Simulation summary

Crystal  Symmetry  Case  Theory  Remark  Result  expt.
CrCl3  -  sheet  DFT-PBEsol  -  lattice constant a 5.933 Å; mean nearest-neighbour (NN) spacing 2.324 Å; vertical distance between the top and bottom atoms 2.640 Å; distance from chromium to the closest atom in its first coordination shell 2.324 Å; maximum distance from Cr to its first-shell neighbors 2.324 Å  -
orthorhombic Co<sub>3</sub>Ni<sub>2</sub>Si<sub>10</sub> (cobalt nickel silicide)  Immm  [100] axis strained uniaxially by +2.4%  DFT-PBE  -  lattice constant a 3.885 Å; length of lattice vector b 5.311 Å; cell length c 19.03 Å; D<sub>calc</sub> 4.862 g/cm^3; mean nearest-neighbour (NN) spacing 2.305 Å; distance from nickel to the closest atom in its first coordination shell 2.341 Å  -
BaMgBiCl  P4/nmm  at 0.5 GPa  DFT-PBEsol  -  lattice constant a 5.610 Å; cell length c 8.833 Å; D<sub>calc</sub> 4.851 g/cm^3; mean nearest-neighbour (NN) spacing 2.719 Å; distance from barium to the closest atom in its first coordination shell 3.045 Å; maximum distance from Ba to its first-shell neighbors 3.625 Å  -
rhombohedral ScInO<sub>3</sub> (scandium indium oxide)  R-3  biaxially strained by -1% in the (0001) plane  DFT-PBEsol  -  lattice constant a 5.402 Å; cell length c 15.32 Å; D<sub>calc</sub> 5.345 g/cm^3; mean nearest-neighbour (NN) spacing 2.057 Å; distance from indium to the closest atom in its first coordination shell 2.175 Å; maximum distance from In to its first-shell neighbors 2.176 Å  -
monoclinic In<sub>3</sub>P<sub>2</sub>As  Cc  [001] axis strained uniaxially by -0.5%  DFT-PBEsol  -  lattice constant a 7.274 Å; length of lattice vector b 12.63 Å; cell length c 7.239 Å; D<sub>calc</sub> 5.089 g/cm^3; mean nearest-neighbour (NN) spacing 2.556 Å; distance from indium to the closest atom in its first coordination shell 2.542 Å  -
InRbCs2F6  Fm-3m, no. 225  -  DFT-PBEsol  -  lattice constant a 9.428 Å; D<sub>calc</sub> 4.598 g/cm^3; mean nearest-neighbour (NN) spacing 2.389 Å  -
trigonal Co-Ag-Cu-Sn compound CoAg<sub>3</sub>Cu<sub>2</sub>Sn<sub>6</sub>  P-3m1  [11-20] axis strained uniaxially by +1%  DFT-PBEsol  -  lattice constant a 4.141 Å; cell length c 15.99 Å; D<sub>calc</sub> 8.477 g/cm^3; mean nearest-neighbour (NN) spacing 2.637 Å; distance from copper to the closest atom in its first coordination shell 2.435 Å; maximum distance from Cu to its first-shell neighbors 2.751 Å  -
hexagonal ZrCo<sub>3</sub>B<sub>2</sub> (zirconium cobalt boride)  P6/mmm  -  DFT-PBE  -  lattice constant a 4.866 Å; cell length c 3.034 Å; D<sub>calc</sub> 7.730 g/cm^3; mean nearest-neighbour (NN) spacing 2.191 Å  a = 4.863, c = 3.043 Å (diffraction)
Pt2Mo-type Ni<sub>2</sub>V  -  biaxially strained by -1.5% in the (010) plane  DFT-PBEsol  -  lattice constant a 2.460 Å; length of lattice vector b 3.588 Å; cell length c 7.393 Å; D<sub>calc</sub> 8.569 g/cm^3; mean nearest-neighbour (NN) spacing 2.449 Å; distance from nickel to the closest atom in its first coordination shell 2.449 Å  Ni2V (Immm): a = 2.559, b = 3.549, c = 7.641 Å (diffraction, on the paper's own axes)
trigonal Ag-Cu-Al compound AgCuAl  P3m1  [0001] axis strained uniaxially by +1.2%  DFT-PBEsol  -  lattice constant a 2.800 Å; cell length c 6.485 Å; D<sub>calc</sub> 7.481 g/cm^3; mean nearest-neighbour (NN) spacing 2.619 Å; distance from aluminum to the closest atom in its first coordination shell 2.558 Å; maximum distance from Al to its first-shell neighbors 2.803 Å  -
AgInO2  R-3m  at 20 GPa  DFT-PBE  -  lattice constant a 3.173 Å; cell length c 16.68 Å; D<sub>calc</sub> 8.725 g/cm^3; mean nearest-neighbour (NN) spacing 2.235 Å; mean bond length between the Ag site and its 6 nearest neighbours 2.452 Å  -
Ba2ZrTiO6  P4/mmm  +2% biaxial strain in the (001) plane  DFT-PBE  -  lattice constant a 5.939 Å; cell length c 4.105 Å; D<sub>calc</sub> 5.846 g/cm^3; mean nearest-neighbour (NN) spacing 2.222 Å; distance from barium to the closest atom in its first coordination shell 2.937 Å; maximum distance from Ba to its first-shell neighbors 2.970 Å  -
VTaO4  I41md  -  DFT (r2SCAN)  -  lattice constant a 6.622 Å; cell length c 6.069 Å; D<sub>calc</sub> 7.385 g/cm^3; mean nearest-neighbour (NN) spacing 1.967 Å  -
monoclinic PtNiGe<sub>2</sub> (platinum nickel germanide)  P2<sub>1</sub>/m  biaxially strained by -0.75% in the (001) plane  DFT-PBEsol  -  lattice constant a 5.413 Å; length of lattice vector b 3.569 Å; cell length c 6.047 Å; D<sub>calc</sub> 11.35 g/cm^3; mean nearest-neighbour (NN) spacing 2.386 Å; distance from platinum to the closest atom in its first coordination shell 2.488 Å  -
rhombohedral Sc<sub>2</sub>InGaO<sub>6</sub> (scandium indium gallium oxide)  R3  [11-20] axis strained uniaxially by -2.25%  DFT-PBE  -  lattice constant a 5.339 Å; cell length c 14.47 Å; D<sub>calc</sub> 5.252 g/cm^3; mean nearest-neighbour (NN) spacing 2.026 Å; distance from indium to the closest atom in its first coordination shell 2.132 Å; maximum distance from In to its first-shell neighbors 2.318 Å  -
monoclinic TaNbO<sub>5</sub> (tantalum niobium oxide)  Pm  biaxially strained by +0.75% in the (001) plane  DFT-PBEsol  -  lattice constant a 3.869 Å; length of lattice vector b 3.885 Å; cell length c 6.758 Å; D<sub>calc</sub> 6.034 g/cm^3; mean nearest-neighbour (NN) spacing 1.934 Å; distance from niobium to the closest atom in its first coordination shell 1.869 Å  -
gamma-WO<sub>3</sub>  -  biaxially strained by -1% in the (001) plane  DFT-PBEsol  -  lattice constant a 7.539 Å; length of lattice vector b 7.423 Å; cell length c 7.743 Å; D<sub>calc</sub> 7.109 g/cm^3; mean nearest-neighbour (NN) spacing 1.810 Å; distance from oxygen to the closest atom in its first coordination shell 1.782 Å  WO3 (monoclinic, P21/c): a = 7.297, b = 7.528, c = 7.68 Å (powder, P21/n setting, XRD Rietveld refinement, on the paper's own axes); unstrained WO3 (P21/c): density = 7.16 g/cm³ (crystalline, approximate)
monoclinic LaP<sub>5</sub> (lanthanum phosphide)  P2<sub>1</sub>/m  -  DFT-PBEsol  doubtful: this method may have relaxed the cell to another structure than the given one  lattice constant a 4.633 Å; length of lattice vector b 9.608 Å; cell length c 5.635 Å; D<sub>calc</sub> 4.114 g/cm^3; mean nearest-neighbour (NN) spacing 2.315 Å; lattice angle β of the conventional cell 109.0 °  a = 4.885, b = 9.673, c = 5.577 Å (diffraction, on the paper's own axes)
monoclinic P<sub>4</sub>S<sub>5</sub>  P2<sub>1</sub>/m  [001] axis strained uniaxially by +1.5%  r2SCAN+D3(BJ)  -  lattice constant a 6.388 Å; length of lattice vector b 10.77 Å; cell length c 6.697 Å; D<sub>calc</sub> 2.291 g/cm^3; mean nearest-neighbour (NN) spacing 2.107 Å; distance from sulfur to the closest atom in its first coordination shell 2.101 Å  unstrained P4S5 (β, P21/m): density = 2.26 g/cm³ (single crystal, X-ray density, X-ray diffraction)
CoNa2GeO4  Pmn21, orthorhombic  biaxial ε_∥ = +2%, (100) plane  DFT-PBEsol  -  lattice constant a 6.287 Å; length of lattice vector b 6.334 Å; cell length c 5.461 Å; D<sub>calc</sub> 3.689 g/cm^3; mean nearest-neighbour (NN) spacing 1.923 Å; distance from germanium to the closest atom in its first coordination shell 1.770 Å  -
cubic Fe-Co-Pd compound Fe<sub>4</sub>Co<sub>3</sub>Pd  Im-3m  -  DFT (LDA)  -  lattice constant a 5.648 Å; D<sub>calc</sub> 9.340 g/cm^3; mean nearest-neighbour (NN) spacing 2.445 Å  -
tetragonal Fe-Co-Pt compound FeCo<sub>6</sub>Pt<sub>7</sub>  P4/mmm  under 10 GPa pressure  DFT-PBE  -  lattice constant a 2.667 Å; cell length c 25.70 Å; D<sub>calc</sub> 16.13 g/cm^3; mean nearest-neighbour (NN) spacing 2.629 Å; distance from platinum to the closest atom in its first coordination shell 2.625 Å; maximum distance from Pt to its first-shell neighbors 2.667 Å  -
orthorhombic Sn<sub>2</sub>NF  Pmn2<sub>1</sub>  -  rev-vdW-DF2  -  lattice constant a 3.479 Å; length of lattice vector b 9.280 Å; cell length c 4.674 Å; D<sub>calc</sub> 5.951 g/cm^3; mean nearest-neighbour (NN) spacing 2.250 Å; distance from fluorine to the closest atom in its first coordination shell 2.309 Å  -
tetragonal TeMoO<sub>6</sub>  P4/mmm  under 20 GPa pressure  DFT-PBE  -  lattice constant a 5.223 Å; cell length c 3.695 Å; D<sub>calc</sub> 5.263 g/cm^3; mean nearest-neighbour (NN) spacing 1.846 Å; distance from molybdenum to the closest atom in its first coordination shell 1.846 Å; maximum distance from Mo to its first-shell neighbors 1.848 Å  -